RbCeS₂ (R3̄m), +2.4% strain along the [11̄00] axis, no transverse cell relaxation by MACE-MPA-0 (machine-learned potential) (remark: without LO-TO splitting) => top optical phonon 225 cm⁻¹
WMoIrCo (Pmmm), +1.2% (001) biaxial strain by PET-OMat-S (machine-learned potential) (remark: without LO-TO splitting) => top optical phonon 201 cm⁻¹
ordered Cs₀.₅Rb₀.₅Te₀.₅Se₀.₅ (P3m1) by PBEsol (remark: without LO-TO splitting) => top optical phonon 211 cm⁻¹
NbRh₂Hg (I4/mmm), +2% (001) biaxial strain by PBEsol (remark: without LO-TO splitting) => top optical phonon 178 cm⁻¹
In₃AsS₃ (Cm) by r2SCAN+D4 (remark: without LO-TO splitting) => top optical phonon 345 cm⁻¹
cesium metaniobate (CsNbO₃) (R3m) by MACE-MPA-0 (machine-learned potential) (remark: without LO-TO splitting) => top optical phonon 646 cm⁻¹
NiCdGa (Amm2) by r2SCAN (remark: without LO-TO splitting) => top optical phonon 276 cm⁻¹
ordered Hf₀.₅Zr₀.₅CoAs (P4̄m2) by r2SCAN (remark: without LO-TO splitting) => top optical phonon 272 cm⁻¹
CdSn (Pm-3m), on the lattice of InSn by PET-MAD-S 1.6 (machine-learned potential) (remark: without LO-TO splitting) => top optical phonon 75 cm⁻¹
vanadium diphosphide (VP₂) (C2/m), -0.8% strain applied along the [001] axis by PBEsol (remark: without LO-TO splitting) => top optical phonon 466 cm⁻¹
xenon (Xe) (P6₃/mmc), pressurized to 1.5 GPa by HSE06+D3 (remark: without LO-TO splitting) => top optical phonon 63 cm⁻¹
WAl₃ (Pm3̄m) by r2SCAN (remark: without LO-TO splitting) => top optical phonon 360 cm⁻¹
RbNa2SbO4 (I-42m) by MACE-MPA-0+D3(BJ) (machine-learned potential) (remark: without LO-TO splitting) => top optical phonon 709 cm⁻¹
InTiZnGa (Pmmm) by PET-MAD-S 1.6 (machine-learned potential) (remark: without LO-TO splitting) => top optical phonon 239 cm⁻¹
Cu₃Ag (I4/mmm) by r2SCAN (remark: without LO-TO splitting) => top optical phonon 224 cm⁻¹
delafossite copper indium oxide by LDA+U (remark: without LO-TO splitting) => top optical phonon 681 cm⁻¹ [expt.: highest zone-centre phonon 678 cm⁻¹ (3-layer polytype, powder, Raman)]
NbIrCo2 (P4/mmm), +1.6% biaxial strain in the (110) plane by HSE06 (remark: without LO-TO splitting) => top optical phonon 262 cm⁻¹
ordered YCl₁.₅I₁.₅ (P6̄) by PET-MAD-S 1.6 (machine-learned potential) (remark: doubtful: it relaxed to a cell whose proportions differ from the given one's by over 8%; without LO-TO splitting) => top optical phonon 269 cm⁻¹
Na₃ZnF₆ (C2/m) by PET-MAD-S 1.6 (machine-learned potential) (remark: without LO-TO splitting) => top optical phonon 501 cm⁻¹
ordered Cs₀.₅KRb₀.₅AuP (Pm), -2% (001) biaxial strain by r2SCAN (remark: without LO-TO splitting) => top optical phonon 311 cm⁻¹
Mg₂SeBr₂ (P3̄m1) by rev-vdW-DF2 (remark: without LO-TO splitting) => top optical phonon 330 cm⁻¹
HgGa₂PbCl₄ (C2/m) by PET-OMAD-S (machine-learned potential) (remark: without LO-TO splitting) => top optical phonon 207 cm⁻¹
gallium orthoniobate (GaNbO₄) (F4̄3m), +1.5% strain along the [110] axis, no transverse cell relaxation by N12 (remark: without LO-TO splitting) => top optical phonon 999 cm⁻¹
Sn₅Si₂C (P3m1), pressurized to 8 GPa by PBEsol (remark: without LO-TO splitting) => top optical phonon 726 cm⁻¹
tantalum monophosphide (TaP) (P6̄2m) by PET-OMat-S (machine-learned potential) (remark: without LO-TO splitting) => top optical phonon 404 cm⁻¹ [expt.: TaP (I41md): highest zone-centre phonon 411 cm⁻¹ (single crystal, Raman at room temperature)]
Cu3Au-type TiIr₃, +2% (001) biaxial strain by PBEsol (remark: without LO-TO splitting) => top optical phonon 212 cm⁻¹
ordered GeS₀.₅Se₁.₅ (Cm), -3.6% biaxial strain in (001), no Poisson relaxation by r2SCAN+D3(BJ) (remark: without LO-TO splitting) => top optical phonon 422 cm⁻¹
ordered In₀.₈Al₀.₂N (I4̄m2) by r2SCAN (remark: without LO-TO splitting) => top optical phonon 661 cm⁻¹
SrCd₂Bi₂ (C2/m), same cell size and shape as SrZn₂Bi₂ by r2SCAN (remark: without LO-TO splitting) => top optical phonon 137 cm⁻¹
Pd₇Co (Fm3̄m) by r2SCAN (remark: without LO-TO splitting) => top optical phonon 239 cm⁻¹
CoCu₂Ag₂ (P3m1), pressurized to 16 GPa by MACE-MPA-0 (machine-learned potential) (remark: without LO-TO splitting) => top optical phonon 280 cm⁻¹
antifluorite magnesium methanide, +3% biaxial strain in (001), no Poisson relaxation by vdW-DF-cx (remark: without LO-TO splitting) => top optical phonon 366 cm⁻¹